| compound | space group | case | theory | calculated electronic band gap [eV] | experimental value |
|---|---|---|---|---|---|
| Cu2GaAlO4 | No. 164 | (0001) plane strained biaxially by -3% | HSE06 | 2.97 | unstrained CuAl0.5Ga0.5O2 (alloy, R-3m): band gap 2.84 eV (optical absorption) |
| WC-type molybdenum phosphide | - | (0001)-plane biaxial strain: -2.4%, cell clamped out of plane | PBE | 0.00 | unstrained MoP (P-6m2): band gap 0 eV (a metal, no gap) |
| HfZrS4 | Pc | - | PBEsol | 0.72 | - |
| tantalum phosphide | No. 109 | uniaxial strain ∥ [100]: -4.5% | r2SCAN | 0.00 | unstrained TaP (I41md): band gap 0 eV (metallic, no gap) |
| In2SSeTe | R3m | - | optB88-vdW | 0.00 | - |
| wurtzite beryllium oxide | No. 186 | [0001]–[11-20] shear strain: +3.38% | PBEsol | 7.37 | unstrained BeO (wurtzite, P63mc): band gap 10.6 eV |
| WSSe | R3m | on the lattice of ReSSe | rVV10 | 0.93 | WSSe (R3m): optical gap 1.77 eV (film, 1 layer, 295 K, micro-photoluminescence peak) |
| cubic strontium titanate | No. 221 | uniaxial strain ∥ [001]: -3% | GW (G0W0@LDA) | 3.36 | unstrained SrTiO3 (Pm-3m): band gap 3.2 eV (powder, photoelectrochemical photocurrent spectrum) |